Computed values

hexagonal SnZr3N2 (P63/mmc) was studied in r2SCAN meta-GGA, where its average volume per atom equals 15 Å³/atom. monoclinic gallium antimonate (P21/c) was studied in r2SCAN meta-GGA, where its average volume per atom equals 11 Å³/atom. Within r2SCAN+rVV10, rhombohedral Ta10Se5S14 (R3) is found to have an average volume per atom of 20 Å³/atom. Within r2SCAN+D4, BiO(IO3) (Pca21) is found to have an average volume per atom of 15 Å³/atom. Experiment gives it a volume of 14.96 Å³/atom (296 K, diffraction). hexagonal Hf2ScCuN4 (P63/mmc) was studied in r2SCAN meta-GGA, where its average volume per atom equals 12 Å³/atom. Within HSE06 hybrid DFT, monoclinic In2B3N3Se3 (P2) is found to have an average volume per atom of 27 Å³/atom. orthorhombic MoWSe2S2 (Pmma) was studied in r2SCAN+rVV10, where its average volume per atom equals 19 Å³/atom. Within r2SCAN+rVV10, rhombohedral Sr6P3N (R-3) is found to have an average volume per atom of 31 Å³/atom.